r2SCAN+rVV10 predicts that MnPt2Ni2 (space group C2/m) has a calculated bandgap energy of 0.00 eV.
PBEsol gives Cd2HgZnSe4 (space group Cm) a volume per atom of 26.7 Å³/atom.
HSE06 gives Ta3Pd (space group Pm-3n) (remark: doubtful: the k-mesh, or the interpolation on it, may be too coarse; without LO-TO splitting) a highest phonon wavenumber at q = 0 (without LO–TO splitting) of 268 1/cm.
AM05 predicts that MnRuP4 (space group P2/m) has a net magnetic moment μ of 0.17 μB per atom.
SCAN predicts that ordered Ge0.75Si0.25 (space group P3m1) (-1% equibiaxial strain in (0001)) has a calculated Eg (direct) of 0.367 eV.
rVV10 gives LuBiO2I2 (space group P4mm) a volume per atom of 24.3 Å³/atom.
PET-OMat-S (machine-learned potential) gives ZrHf2CN2 (space group Imm2) a formation energy per atom of -1.58 eV per atom.
RPA@r2SCAN predicts that NaGeAs (space group P3m1) has a formation energy per atom of -0.33 eV per atom.
optPBE-vdW predicts that Hf2S (space group P63/mmc) (-1.2% uniaxial strain along [11-20]) has a volume per atom of 19.6 Å³/atom.
PET-OMAD-S (machine-learned potential) gives WRu2Cu (space group Fm-3m) a bulk modulus of 276 GPa.
HSE06 predicts that RuCuP (space group F-43m) (lattice parameters set to RuPdP values) has an electronic density of states near the Fermi level (within about 0.2 eV) of 0.401 states/eV per atom and an avg. Fermi velocity vF of 7.643 10⁵ m/s.
r²SCAN predicts that ordered Mg0.5Zn0.5S (space group R3m) (-4.5% equibiaxial strain in (0001)) has a volume per atom of 19.8 Å³/atom.
PBEsol predicts that ordered SnSe0.75S0.25 (space group Cm) has a highest phonon frequency at q = 0 for the cell used in the calculation of 265.5 1/cm and a mixing enthalpy with respect to I4/m SnS and I4/m SnSe of 2.886 meV per atom.
HSE12 gives IrRhPt10 (space group C2/m) (+3% equibiaxial strain in (001)) an electronic density of states near the Fermi level (within about 0.4 eV) of 0.982 states/eV per atom and an average in-plane stress (σxx + σyy)/2 (tensile > 0) of 3.983 GPa.
HSE06 predicts that Mg3MoP4 (space group Pmn21) has a calculated bandgap energy of 1.23 eV.
OFR2 predicts that Ca2PdPt (space group Fm-3m) has a volume per atom of 20.6 Å³/atom.
PBEsol gives Cs2AuCdI (space group P4/nmm) (at a pressure of 8 GPa) a volume per atom of 29.6 Å³/atom.
PBEsol gives NbAuAl (space group P-6m2) (lattice parameters set to HfAuAl values) a ρλ perpendicular to the c-axis of 20.61 10⁻¹⁶ Ω m² and a ρλ along the c-axis of 18.91 10⁻¹⁶ Ω m².
r²SCAN predicts that 4H-SiC (at a pressure of 10 GPa) has a volume per atom of 9.9 Å³/atom. Measurements on SiC (R3m) at ambient pressure find a volume of 10.35 Å³/atom (diffraction).
PBEsol predicts that RuIrPbO6 (space group P312) (at 8 GPa) has a volume per atom of 12.2 Å³/atom.
HSE06 predicts that NiFe5 (space group P2/m) has a volume per atom of 12.4 Å³/atom.
PET-MAD-S 1.6 (machine-learned potential) predicts that Y3Li2Ag (space group P4/mmm) has a Hill-averaged shear modulus GH of 20.34 GPa, a modulus of elasticity (Hill average) of 51.62 GPa, an elastic constant C11 of 58.05 GPa, an elastic constant C12 of 28.15 GPa, an elastic constant C13 of 26.90 GPa and an elastic constant C33 of 54.74 GPa.
evGW0@r2SCAN gives GaAl2As2Bi (space group Cm) (lattice parameters set to GaAl2As2Sb values) a calculated bandgap energy of 1.35 eV.
PBEsol gives Rb2TeO4 (space group I-42m) a calculated Eg (direct) of 3.017 eV.
PBEsol gives CsRbTe2 (space group Pmc21) (-2% biaxial strain in the (001) plane) a lowest optical phonon frequency at Γ (imaginary shown as negative) of 22.33 1/cm.
LDA predicts that Au2GeSSe2 (space group Cmc2_1) (remark: doubtful: it relaxed to a cell whose proportions differ from the given one's by over 8%) has a calculated bandgap energy of 0.14 eV.
MACE-MPA-0 (machine-learned potential) gives Pd4Ni (space group I4/mmm) ([110] axis strained uniaxially by +1%) a volume per atom of 14.6 Å³/atom.
TPSS predicts that Ti2N2S (space group P-3m1) has a calculated bandgap energy of 0.00 eV.
r2SCAN+D3(BJ) predicts that ordered W0.5Mo0.5SSe (space group P-6m2) has a volume per atom of 19.2 Å³/atom.
GFN1-xTB (tight binding) gives C3Ge2Si (space group Imm2) a Hill-averaged shear modulus GH of 98.12 GPa, a modulus of elasticity (Hill average) of 246.6 GPa, a Poisson's ratio from the Hill-averaged bulk and shear moduli of 0.257, a polycrystalline longitudinal elastic wave velocity vl of 8.006 km/s, a vt (polycrystal) of 4.581 km/s and a θD from elastic constants of 654.8 K.
HSE06 gives W5Fe (space group P4/mmm) a lowest optical phonon frequency at Γ (imaginary shown as negative) of 86.65 1/cm.
PBEsol gives ordered TaW0.5Mo0.5 (space group Fm-3m) (remark: doubtful: two programs disagree under PBEsol) a resistivity ρ at 300 K of 4.6 μΩ·cm.